PBE0 predicts that a neutral lithium monovacancy in monoclinic lithium yttrium tungstate (LiYW<sub>2</sub>O<sub>8</sub>) (space group P2/c, No. 13) (supercell size: 48 atoms) has a calculated widest gap near the Fermi level of 4.149 eV, a net spin moment of the cell of 1 μB and a largest spin moment on one atom of 0.264 μB. TASK gives the (11-20) face of trigonal AlAs<sub>3</sub>Ga<sub>3</sub>P (space group P3m1, No. 156) (9.9 Å slab) an electron affinity of 3.38 eV. r2SCAN predicts that the (001) face of tetragonal Ir<sub>2</sub>Zr (space group I4<sub>1</sub>/amd, No. 141) (6.2 Å slab) has a mean distance to the nearest neighbour of 2.749 Å, a distance between the film's outermost nuclei of 3.927 Å and a shortest distance between two atoms of 2.730 Å. PBEsol gives thallium incorporated on the indium sublattice (site 2 of 2) in rhombohedral Gd<sub>3</sub>InO<sub>6</sub> (space group R-3, No. 148) (site fraction 1/4) a substitution energy of 2.35 eV. HSE06 gives rhenium incorporated on the germanium sublattice in monoclinic Ag<sub>2</sub>GeS<sub>3</sub> (space group Cm, No. 8) (site fraction 1/6) a calculated widest gap near the Fermi level of 0.979 eV, a calculated gap between filled and empty levels of 0.979 eV, a net spin moment of the cell of 1 μB and a largest spin moment on one atom of 0.535 μB. In the lab, undoped Ag2GeS3 (Cmc21) shows a band gap of 1.98 eV (optical absorption edge). MACE-MPA-0 (machine-learned potential) gives orthorhombic Ag<sub>2</sub>KO<sub>4</sub>Rb (space group Amm2, No. 38) a formation energy of -0.81 eV/atom. PBEsol predicts that FeNi6Ge (space group P4/mmm) has a density of states within about 0.4 eV of the Fermi level of 0.808 states/eV per atom, a spin polarisation near the Fermi level of -32.17 % and a largest spin moment on one atom of 2.908 μB. HSEsol gives the (11-20) face of trigonal Hg<sub>2</sub>SeTe<sub>3</sub>Zn<sub>2</sub> (space group P3m1, No. 156) (4.4 Å slab) a calculated smallest direct gap of 2.671 eV. MS-B86bl predicts that the (001) face of monoclinic GaLa<sub>2</sub>N<sub>3</sub> (space group C2/c, No. 15) (17.8 Å slab) has an electron affinity of 2.31 eV. HSE06 gives orthorhombic CuGe<sub>2</sub>P<sub>3</sub> (space group Imm2, No. 44) a density of states within about 0.4 eV of the Fermi level of 0.024 states/eV per atom. r2SCAN predicts that the (010) surface of InAlTe3 (space group P21/c) (16.2 Å film) (remark: doubtful: the cells may differ in a second way, such as a distortion that only some of them made, so their differences needn't come from the stated change) has an electron affinity of 4.55 eV. HSE06 gives vanadium incorporated on the titanium sublattice in trigonal MoSTe<sub>3</sub>Ti (space group P3m1, No. 156) (site fraction 1/4) (remark: doubtful) a net spin moment of the cell of 1 μB. HSE06 predicts that potassium incorporated on the cesium sublattice in hexagonal AgAuCs<sub>2</sub>Te<sub>2</sub> (space group P-6m2, No. 187) (site fraction 1/8) has a calculated widest gap near the Fermi level of 0.224 eV and a calculated gap between filled and empty levels of 0.224 eV. LDA predicts that a neutral Al vacancy (site 5 of 7) in Al7P5As2 (space group R3m) (56-atom cell, from the pure elements) (remark: doubtful: it includes the strain energy of another functional's geometry) has a formation energy of 5.10 eV. TPSS predicts that orthorhombic magnesium orthogermanate (Mg<sub>2</sub>GeO<sub>4</sub>) (space group Cmc2<sub>1</sub>, No. 36) (remark: doubtful: it includes the strain energy of another functional's geometry) has a formation energy of -2.32 eV/atom. r2SCAN predicts that indium incorporated on the germanium sublattice in orthorhombic As<sub>4</sub>Cd<sub>2</sub>Ge (space group Pnma, No. 62) (site fraction 1/4) has a substitution energy of 0.15 eV.